First-principles data

Formula, Space group, Case, Functional, Remark, Result, measured
tetragonal PtSe, P4₂/mmc, -, r²SCAN, -, a-axis lattice constant 3.669 Å; unit-cell edge length c 6.433 Å; volumetric mass density 10.51 g/cm3; mean distance to the closest neighbouring atom 2.440 Å, -
orthorhombic ordered AlSb₀.₅As₀.₅, Pmn2₁, -, GGA-PBE, -, formation energy per atom -0.32 eV/atom, -
alpha-TiO, -, -, r²SCAN, -, density of states within about 0.2 eV of the Fermi energy 0.345 states/eV per atom, -
tetragonal ordered Hf₀.₇₅Zr₀.₂₅O₂, P-42m, -0.75% biaxial strain in the (001) plane, r²SCAN, -, volume 11.0 Å^3/atom, -
hexagonal MoSnS₄, P-6m2, "+4.5% uniaxial strain along [0001], other dimensions held", DFT-LDA, without LO-TO splitting, top zone-centre optical mode 431 1/cm, -
Hf5Zr5Pt6, Amm2, +0.5% biaxial strain in the (001) plane, GGA-PBEsol, -, density of states within about 0.4 eV of the Fermi energy 0.963 states/eV per atom; strain energy 0.582 meV per atom; mean in-plane stress (negative in compression) 1.123 GPa, -
GaSe, -, "sheet, on the lattice of GaTe", GGA-PBEsol, -, valence band maximum below the vacuum level 5.63 eV, -
ordered W₀.₅Mo₀.₅S₂, -, "two-dimensional crystal, -1.5% biaxial strain in its plane", Stillinger-Weber (force field), -, "strain energy 5.960 meV per atom; average in-plane stress σ2D (+ tensile, − compressive) -2.348 N/m", -
tetragonal ordered Na₀.₈Li₀.₂F, I4/mmm, -, PET-MAD-S 1.6 (machine-learned potential), -, volume 11.5 Å^3/atom, -
orthorhombic Zr₂PbSrO₆, Pmm2, -1.6% biaxial strain in the (010) plane, GGA-PBEsol, doubtful, hole conductivity effective mass (directional harmonic mean) 1.774 m₀, -
tetragonal ordered Ba₀.₅Ca₀.₅TiO₃, P4mm, -, MACE-MPA-0 (machine-learned potential), -, bulk modulus K 81 GPa, -
orthorhombic GaAgOS, Pmm2, -1.2% biaxial strain in the (010) plane, GGA-PBEsol, -, a-axis lattice constant 3.230 Å; cell parameter along the b axis 3.682 Å; unit-cell edge length c 5.610 Å; volumetric mass density 5.615 g/cm3; mean distance to the closest neighbouring atom 2.091 Å; shortest center-to-vertex distance in the S coordination polyhedron 2.269 Å, -
trigonal Ge₃Sn₂C₃, P3m1, at 4 GPa, rev-vdW-DF2, -, volume change -5.113 %, -
orthorhombic ordered Ta₀.₂₅Nb₀.₇₅Sb, Pmm2, -, PET-OMAD-S (machine-learned potential), -, minimum optical phonon frequency ω_min at the Γ point (imaginary modes negative) 51.09 1/cm, -
hexagonal ZrN, P6₃/mmc, +0.5% uniaxial strain along [0001], LDA+SOC, -, calculated E_gap 0.00 eV, "unstrained ZrN (NaCl type, Fm-3m): band gap 0 eV (a metal, no gap)"
Nb6CP5, P2/m, at 6 GPa, GGA-PBEsol, -, volume 14.7 Å^3/atom, -
monoclinic Ni₄ScLuO₈, C2/m, -, GGA-PBE, -, calculated E_gap 0.00 eV, -
monoclinic Bi₃Se₄Br, C2/m, -, GGA-PBE, -, average electron effective mass 0.41 m₀, -
monoclinic ordered PbS₀.₂₅Se₀.₂₅Te₀.₅, Pm, -, rev-vdW-DF2, -, volume 31.7 Å^3/atom, -
InBAlN3, P21, -, HSE, -, calculated minimum direct band gap 3.794 eV, -
monoclinic Ga₇P₄Sb₃, Cm, Cm order with 48% unlike pairs, HSE, -, calculated minimum direct band gap 1.005 eV, -
orthorhombic Ta₃CN₂, Imm2, +3% biaxial strain in the (001) plane, PW91, -, calculated E_gap 0.00 eV, -
GeSb₂Se₄, -, "two-dimensional crystal, -2% uniaxial strain in its plane, at right angles to a shortest lattice vector", HSEsol, -, calculated minimum direct band gap 0.614 eV, -
NbWAl6, P4/mmm, at 12 GPa, r²SCAN, -, calculated E_gap 0.00 eV, -
orthorhombic Ni₅Pd₄Fe₂Mn, Pmm2, -, LDA (VWN), -, density of states within about 0.4 eV of the Fermi energy 0.831 states/eV per atom; spin polarisation of the electronic states near the Fermi level -38.62 %; maximum atom-resolved spin moment 3.587 Bohr magnetons, -
SmPd2Al2, I4/mmm, -, SevenNet-0 (machine-learned potential), doubtful: it relaxed to a cell whose proportions differ from the given one's by over 8%, bulk modulus K 116 GPa, -
C14 ScFe2, P63/mmc, spins ferromagnetic, GGA-PBEsol, -, net magnetic moment μ 0.80 μB/atom, "ScFe2 (P63/mmc): net moment 0.773 μB/atom (at 4 K, from magnetisation isotherms, on a powder)"
Y2ScAlN4, R-3m, +1.5% biaxial strain in the (10-10) plane, PET-OMat-S (machine-learned potential), -, volume 12.6 Å^3/atom, -
KLaMg2O4, P4/mmm, -1.5% biaxial strain in the (001) plane, GGA-PBEsol, doubtful, hole conductivity effective mass (directional harmonic mean) 1.538 m₀, -
Mo7CrN8, Cm, -1.5% biaxial strain in the (001) plane, GGA-PBE, -, density of states within about 0.4 eV of the Fermi energy 0.454 states/eV per atom; strain energy 7.611 meV per atom; mean in-plane stress (negative in compression) -8.585 GPa, -
CdAs₂SnS₆, -, "two-dimensional crystal, on the lattice of CdP2SnS6", GGA-PBE, -, electron affinity (EA) 4.54 eV, -
LiCo3C, Pm-3m, spins ferromagnetic, DFT-LDA, -, density of states within about 0.2 eV of the Fermi energy 1.087 states/eV per atom; spin polarisation of the electronic states near the Fermi level -76.35 %; maximum atom-resolved spin moment 0.689 Bohr magnetons, -